C2O3F6 (P-1): theory against experiment

Volume
- calculated, r²SCAN+D3(BJ): 12.19 Å³/atom
- calculated, rVV10: 12.1 Å³/atom
- calculated, HSE06+D3(BJ): 13.61 Å³/atom
- calculated, r²SCAN+rVV10: 11.54 Å³/atom
- calculated, PET-OMat-S+D3(BJ) (machine-learned potential): 13.13 Å³/atom
- lab: 12.73 Å³/atom (diffraction)